CeRuSiH (P4/nmm): theory against experiment

### Lattice constant a
| source | value | notes |
|---|---|---|
| experiment | 4.18 Å | - |
| PBEsol | 4.128 Å | calculated |

### Lattice constant c
| source | value | notes |
|---|---|---|
| experiment | 7.512 Å | - |
| PBEsol | 7.031 Å | calculated |

### Band gap
| source | value | notes |
|---|---|---|
| experiment | 0 eV | a metal, no gap |
| HSE06 | 0.00 eV | calculated |
| PBEsol+SOC | 0.00 eV | calculated |
| PBEsol | 0.00 eV | calculated |
| r2SCAN | 0.00 eV | calculated |